- pyrochlore-type scandium pyrosilicate: HSE06 theoretical band gap 5.7 eV
- SnGe2Si (I-42d): QSGW theoretical band gap 1.2 eV
- CoS (cobalt monosulfide) (F-43m): HSE06 theoretical band gap 2.3 eV
- W3Mo2O15 (R3c): r2SCAN+U+rVV10 theoretical band gap 2.8 eV
- ZrGeTe4 (Cmc21): HSE06 theoretical band gap 0.6 eV; vs experiment: band gap = 0.5 eV (photoresponse onset)
- Rb2Ta2MoTeO12 (C2): HSE06 theoretical band gap 4.1 eV
- Ag12AuV11F72 (P2/m): HSE06 theoretical band gap 1.9 eV
- Cs3Li2MgPSeS (Pmn21): HSE06 theoretical band gap 2.4 eV
- CaYAlTiO6 (P21): HSE06 theoretical band gap 5.1 eV
- beta-HfB2O5: HSE06 theoretical band gap 6.3 eV
- Hf3Zr3O10Se2 (Pc): r2SCAN+rVV10 theoretical band gap 1.9 eV
- K2SbOF5 (P2_1/m): r²SCAN theoretical band gap 3.8 eV
- In16Se7S16F (Pm): HSEsol theoretical band gap 2.3 eV
- LiNiN (Pmc2_1): HSE06 theoretical band gap 2.2 eV
- In3P3Se4S8 (C2): HSE06+D3 theoretical band gap 3.1 eV
- InPO4 (indium(III) phosphate) (I4_1/amd): HSE06 theoretical band gap 5.2 eV; vs experiment: InPO4 (orthorhombic, Cmcm): band gap = 4.5 eV